{"compound": "MgYNi2Si2", "space_group": "P-3m1", "system": "(10-10) surface, 7.0 Å film", "method": "HSE06", "calculated band gap [eV]": 0.00}
{"compound": "Li4Nb4SO7", "space_group": "Cm", "method": "SOGGA", "remark": "doubtful: it includes the strain energy of another functional's geometry", "ΔE_f [eV per atom]": -2.28}
{"compound": "alpha-BaCu2Se2", "system": "(010) face, 8.3 Å film", "method": "HISS", "calculated band gap [eV]": 2.17, "observed": "bulk BaCu2Se2 (Pnma): band gap = 1.63 eV (diffuse reflectance)"}
{"compound": "intermetallic Fe5CoNi4", "system": "(110)-oriented film, about 8 Å thick ({310} on the underlying tetragonal axes), with Pd for the outermost Fe", "method": "PBEsol", "workfunction [eV]": 4.48}
{"compound": "intermetallic TiNi2Al5", "system": "(100)-oriented film, about 8 Å thick (on the ordered crystal's own axes)", "method": "PBEsol", "a [angstrom]": 3.910, "length of lattice vector b [angstrom]": 14.25, "average nearest-neighbour interatomic distance [angstrom]": 2.463, "separation of the outermost nuclei along the surface normal [angstrom]": 6.063}
{"compound": "intermetallic Pd2Zn5", "system": "(100)-oriented film, about 13 Å thick, with Hg for the outermost Zn", "method": "GAM", "average DOS within approximately ±0.2 eV of the Fermi level [states/eV per atom]": 0.351}
{"compound": "rhombohedral yttrium copper fluoride YCuF6", "space_group": "R-3", "system": "neutral interstitial O, 32-atom cell", "method": "DD-PBE0", "remark": "doubtful", "calculated widest band gap in the vicinity of the Fermi level [eV]": 4.215}
{"compound": "tetragonal intermetallic Fe3Pt4Cu", "space_group": "P4/mmm", "method": "PBEsol", "bulk modulus [GPa]": 229}
{"compound": "hexagonal intermetallic Ti2ZnAl3", "space_group": "P63/mmc", "system": "(10-10) face, 13.3 Å film", "method": "BEEF-vdW", "remark": "doubtful: it includes the strain energy of another functional's geometry", "surface energy σ [J m-2]": 1.74}
{"compound": "titanium tin platinum selenide TiSnPt2Se8", "system": "Fe substituting for Pt (site 1 of 2) in a sheet, 1 in 6", "method": "HSE03", "calculated widest band gap in the vicinity of the Fermi level [eV]": 0.688, "calculated highest occupied to lowest unoccupied eigenvalue gap [eV]": 0.688, "M_tot per cell [Bohr magnetons]": 2, "largest local magnetic moment (spin contribution) [Bohr magnetons]": 2.600}
{"compound": "trigonal W2V2S5Se3", "space_group": "P3m1", "method": "PBEsol+DMFT", "largest persistent d-electron local moment in the paramagnet [Bohr magnetons]": 0.544, "instantaneous d-shell moment (maximum over sites) [Bohr magnetons]": 1.847}
{"compound": "tetragonal Sr2CuFeO3S", "space_group": "P4/nmm", "system": "(100) face, 5.8 Å film", "method": "r2SCAN", "remark": "doubtful: a reported test of magnetic order or of stability may not show what is said of it", "total magnetic moment per atom [Bohr magnetons per atom]": 0.62}